Simulation summary

- Pb3Y (#221): WC density of states within about 0.2 eV of the Fermi level 0.588 states/eV per atom
- BeGeCTe (#24), +3% (010) biaxial strain: PBEsol density of states within about 0.2 eV of the Fermi level 0.215 states/eV per atom, energy relative to the unstrained cell 9.598 meV/atom, mean in-plane stress, positive in tension 3.112 GPa
- LaPdGa6 (P4/mmm), -3.6% biaxial strain in the (110) plane, other dimensions held: PBE density of states within about 0.2 eV of the Fermi level 0.280 states/eV per atom, mean in-plane stress, positive in tension -7.819 GPa
- TaZrCN (#123): PBEsol density of states within about 0.2 eV of the Fermi level 0.321 states/eV per atom, mean Fermi velocity 8.881 10⁵ m/s, shear modulus (Hill average) 193.8 GPa, Young's modulus (Hill average) 479.0 GPa, elastic constant C11 565.1 GPa, elastic constant C12 259.9 GPa
- Pt2Ni4Si3 (#38), under uniaxial strain of -0.5% in the [010] direction: PBEsol density of states within about 0.2 eV of the Fermi level 0.242 states/eV per atom
- WSiC2 (#186), -2% (0001) biaxial strain: r2SCAN density of states within about 0.2 eV of the Fermi level 0.383 states/eV per atom
- In3Cu7 (#5), under uniaxial strain of +1% in the [010] direction: PBEsol density of states within about 0.2 eV of the Fermi level 0.260 states/eV per atom
- YReFe2Si2 (Cmmm): PBE density of states within about 0.2 eV of the Fermi level 0.862 states/eV per atom, spin polarisation near the Fermi level -28.36 %, largest spin moment on one atom 1.548 μB
- PtTiZr2Si4 (#6), -1% (100) biaxial strain: PBE density of states within about 0.2 eV of the Fermi level 0.463 states/eV per atom, energy relative to the unstrained cell 2.224 meV/atom, mean in-plane stress, positive in tension -2.101 GPa
- In2B3Sb5 (#42), pressure: 0.5 GPa: LDA density of states within about 0.2 eV of the Fermi level 0.401 states/eV per atom
- Hf3Zr3O2 (C2), +1% biaxial strain in the (001) plane: PBE density of states within about 0.2 eV of the Fermi level 0.665 states/eV per atom, energy relative to the unstrained cell 2.875 meV/atom, mean in-plane stress, positive in tension 2.570 GPa
- MoNbS3Se (#156): GFN1-xTB (tight binding) (remark: doubtful: it relaxed to a cell whose proportions differ from the given one's by over 8%) density of states within about 0.2 eV of the Fermi level 0.754 states/eV per atom
- NiPtCo (#44), ε = +1.5% along [100], all other strain components zero: vdW-DF-cx density of states within about 0.2 eV of the Fermi level 0.980 states/eV per atom, mean Fermi velocity 3.152 10⁵ m/s, spin polarisation near the Fermi level -62.73 %, largest spin moment on one atom 1.812 μB
- aluminium, pressure: 8 GPa: r2SCAN density of states within about 0.2 eV of the Fermi level 0.326 states/eV per atom, mean Fermi velocity 15.50 10⁵ m/s, Drude plasma energy (mean over directions) 12.40 eV, resistivity times mean free path, ρλ (mean over directions) 5.461 10⁻¹⁶ Ω m² [experiment: Al (Fm-3m) at ambient pressure: plasma energy 14.98 eV, product of resistivity and mean free path 7.6 10⁻¹⁶ Ω m² (single crystal, by Fuchs' model, residual resistivity against thickness)]
- In3GaN2As2 (P3m1): PBEsol density of states within about 0.2 eV of the Fermi level 0.113 states/eV per atom
- S (Pm-3m): r²SCAN+rVV10 density of states within about 0.2 eV of the Fermi level 0.434 states/eV per atom, mean Fermi velocity 15.41 10⁵ m/s